[PET-MAD-S 1.6 (machine-learned potential)] trigonal C3TaZr2 (P-3m1), neutral C vacancy (next to 3 Ta and 3 Zr), supercell size: 24 atoms, reference: pure elements: formation energy = 1.4 eV
[PBEsol+U] monoclinic CdMgO6Zn4 (Cm) (remark: doubtful: it includes the strain energy of another functional's geometry): energy of mixing from MgZn2O3 and CdZn2O3 in the Cmc21 structure = 9.579 meV/atom
[RPBE] cubic ordered Sn0.5Ge0.5 (F-43m), (110)-oriented surface, 4.4 Å slab, dangling bonds saturated with H: electron affinity = 3.2 eV
[PW91] monoclinic Al5CoNi2Rh2 (C2/m), (100)-oriented surface, 11.7 Å thick film (remark: doubtful: it includes the strain energy of another functional's geometry): surface energy = 1.9 J/m2
[DFT (PBE)] monoclinic ordered Ge0.2Si0.8 (C2/m), Al substitutional on Ge, substituted fraction x = 1/6: calculated widest gap near the Fermi level = 0.349 eV, calculated gap between filled and empty levels = 0.000 eV; vs experiment: Ge0.2Si0.8 (alloy, amorphous): optical gap = 1.62 eV (film, hydrogenated (a-Si1-xGex:H), glow discharge)
[PBE+D3] vulcanite (CuTe), ultrathin sheet, 3 monolayers: cleavage energy = 0.5 J/m2
[r2SCAN meta-GGA] F2N2SiZr, (010)-oriented film, film thickness ~7 Å, plane indexed on the ordered lattice, Br replacing the outermost F atoms: electron affinity = 2.9 eV
[PBE+D3(BJ)] trigonal Hf2S6Zr (P-31m): formation energy = -1.7 eV/atom
[DFT (PBE)] Y2Tl5In (I4/mmm), neutral Tl vacancy (next to 2 In, 6 Tl and 4 Y), 32-atom cell: density of states within about 0.4 eV of the Fermi level = 0.540 states/eV per atom
[DFT (PBE)] Na3AsS4 (P-421c), (001) surface, 7.2 Å film: ionization energy = 6.2 eV
[PBE+D3(BJ)] W2Mo2Se5Te3 (P3m1), V substituting for Mo (site 1 of 2), 1 in 6: calculated gap between filled and empty levels = 0.000 eV
[DFT (PBEsol)] Li3Bi (Immm): volume = 18 Å³/atom
[r²SCAN+D3(BJ)] Al4As3P (P-43m): hole mass (harmonic mean over directions) = 0.288 m_e
[PBE+D3(BJ)] Pt4SeS7 (P3m1), sheet, 1 layer: calculated smallest direct gap = 1.876 eV
[DFT (PBE)] TiTa3NbC5 (Imm2), (010) surface, 4.4 Å film: surface energy = 1.7 J/m2
[DFT (PBEsol)] trigonal AlIn5N6 (P3m1), neutral N vacancy (site 6 of 6), 36-atom supercell: largest shift of a host atom = 0.173 Å
[DFT-LDA] B20 CoGe, (001)-oriented surface, 9.3 Å thick film: surface energy = 1.7 J/m2
[LAK] delta-MoN (P63mc), neutral Mo vacancy (site 2 of 2), supercell of 32 atoms, under nitrogen-rich conditions (remark: doubtful: it includes the strain energy of another functional's geometry): formation energy = -0.5 eV
[DFT (PBE)] orthorhombic ordered GaAs0.8Sb0.2 (Imm2), (100)-oriented surface, 4.1 Å thick film (remark: doubtful: it includes the strain energy of another functional's geometry): surface energy = 0.4 J/m2
[PBE+D3] trigonal GeN2Zn (P3m1), neutral N self-interstitial, supercell size: 36 atoms, reference: pure elements (remark: doubtful: it includes the strain energy of another functional's geometry): formation energy = 3.4 eV
[DFT (PBEsol)] cubic CsI6RbSn (F-43m), Sb substitutional on Sn, substituted fraction x = 1/4 (remark: doubtful: the moment doesn't fit the electron count, so bands are partly filled on this k-mesh): net spin moment of the cell = 0.575 μB, largest spin moment on one atom = 0.060 μB
[DFT (PBEsol)] L12 NbCo3 (Pm-3m), (111) surface, 10.3 Å film: surface energy = 3.0 J/m2
[PW91] güggenite (Cu2MgO3), (100)-oriented surface, 8.1 Å thick film: calculated band gap = 0.2 eV; vs experiment: bulk Cu2MgO3 (Pmmn): band gap = 1.0 eV
[WC] cubic B6La (Pm-3m), Al substitutional on B, substituted fraction x = 1/24 (remark: doubtful: it includes the strain energy of another functional's geometry): substitution energy = 3.7 eV